DFT results

We ran evGW0 from PBE on BaSeO4 in Cmcm and found that its smallest direct gap from eigenvalue self-consistent GW0 is 7.87 eV.
We ran evGW0 from r²SCAN on BeSiN2 in Pmc21 and found that its smallest direct gap from eigenvalue self-consistent GW0 is 8.04 eV.
We ran evGW0 from PBE on alpha-CdSO4 in Pmn21 and found that its smallest direct gap from eigenvalue self-consistent GW0 is 6.77 eV.
We ran evGW0 from PBE on ordered Mg0.75Cd0.25S in Cmmm and found that its smallest direct gap from eigenvalue self-consistent GW0 is 3.13 eV.
When Li3Al2H8(BH4) in P21 is calculated with evGW0 from r²SCAN, the smallest direct gap from eigenvalue self-consistent GW0 is 9.49 eV.
When K4BeP2 in R-3m is calculated with evGW0 from r²SCAN, the smallest direct gap from eigenvalue self-consistent GW0 is 2.67 eV.
When HfZr2O6 in P42/nmc is calculated with evGW0 from PBE, the smallest direct gap from eigenvalue self-consistent GW0 is 6.38 eV.
We ran evGW0 from PBE on elpasolite (K2NaAlF6) and found that its smallest direct gap from eigenvalue self-consistent GW0 is 12.78 eV.
When 2H-AlP is calculated with evGW0 from r²SCAN, the smallest direct gap from eigenvalue self-consistent GW0 is 3.69 eV. In the lab, AlP (F-43m) shows a smallest direct gap of 3.6 eV (298 K, at zone centre).
We ran evGW0 from PBE on rock-salt BaO in Fm-3m and found that its smallest direct gap from eigenvalue self-consistent GW0 is 3.95 eV. Measurements on it find a smallest direct gap of 3.98 eV (NaCl type, single crystal, 2 K, direct gap at X point).
We ran evGW0 from PBE on CaMgCoH5 in P4/nmm and found that its smallest direct gap from eigenvalue self-consistent GW0 is 1.59 eV.
When Ca(OH)2 in P-3m1 is calculated with evGW0 from r²SCAN, the smallest direct gap from eigenvalue self-consistent GW0 is 8.05 eV.
When Rb2LiAlF6 in P63mc is calculated with evGW0 from PBE, the smallest direct gap from eigenvalue self-consistent GW0 is 12.73 eV.
When ScIrF6 in R-3 is calculated with evGW0 from PBE, the smallest direct gap from eigenvalue self-consistent GW0 is 6.05 eV.
We ran evGW0 from r²SCAN on LiBO2 in I-42d and found that its smallest direct gap from eigenvalue self-consistent GW0 is 11.23 eV. Experiment gives LiBO2 (P21/c) an optical gap of 7.56 eV (vacuum-UV transmission cutoff).
We ran evGW0 from r²SCAN on kieserite (MgSO4·H2O) and found that its smallest direct gap from eigenvalue self-consistent GW0 is 10.09 eV.
When TlNO3 in P31 is calculated with evGW0 from r²SCAN, the smallest direct gap from eigenvalue self-consistent GW0 is 6.39 eV.
When MoSBr in F-43m is calculated with evGW0 from r²SCAN, the smallest direct gap from eigenvalue self-consistent GW0 is 1.86 eV.
When hexagonal Na3P in P63/mmc is calculated with evGW0 from r²SCAN, the smallest direct gap from eigenvalue self-consistent GW0 is 1.78 eV.
We ran evGW0 from PBE on CsNaPdH2 in Cmcm and found that its smallest direct gap from eigenvalue self-consistent GW0 is 1.20 eV.
When Na2C2 in I41/acd is calculated with evGW0 from PBE, the smallest direct gap from eigenvalue self-consistent GW0 is 6.40 eV.
When InSiSe3 in R-3 is calculated with evGW0 from r²SCAN, the smallest direct gap from eigenvalue self-consistent GW0 is 2.39 eV.
When ordered In0.5Al0.5F2 in P4/mbm is calculated with evGW0 from PBE, the smallest direct gap from eigenvalue self-consistent GW0 is 5.66 eV.
We ran evGW0 from PBE on CaH(BH4) in Pmn21 and found that its smallest direct gap from eigenvalue self-consistent GW0 is 6.62 eV.
We ran evGW0 from r²SCAN on SrB2O3F2 in P31m and found that its smallest direct gap from eigenvalue self-consistent GW0 is 11.31 eV.
We ran evGW0 from r²SCAN on tetragonal BaMoO4 and found that its smallest direct gap from eigenvalue self-consistent GW0 is 6.97 eV. In the lab, it shows a band gap of 4.43 eV (Urbach fit of absorption edge).
We ran evGW0 from r²SCAN on LiIrS2 in P-3m1 and found that its smallest direct gap from eigenvalue self-consistent GW0 is 2.26 eV.
We ran evGW0 from r²SCAN on LiAuS in Fddd and found that its smallest direct gap from eigenvalue self-consistent GW0 is 2.58 eV.
We ran evGW0 from r²SCAN on Cs2H17 in P3 and found that its smallest direct gap from eigenvalue self-consistent GW0 is 5.94 eV.
When CaMgRhH5 in P4/nmm is calculated with evGW0 from PBE, the smallest direct gap from eigenvalue self-consistent GW0 is 2.12 eV.
We ran evGW0 from PBE on LiZnPS4 in I-4 and found that its smallest direct gap from eigenvalue self-consistent GW0 is 5.05 eV.
When RhNbO4 in I41md is calculated with evGW0 from PBE, the smallest direct gap from eigenvalue self-consistent GW0 is 1.97 eV.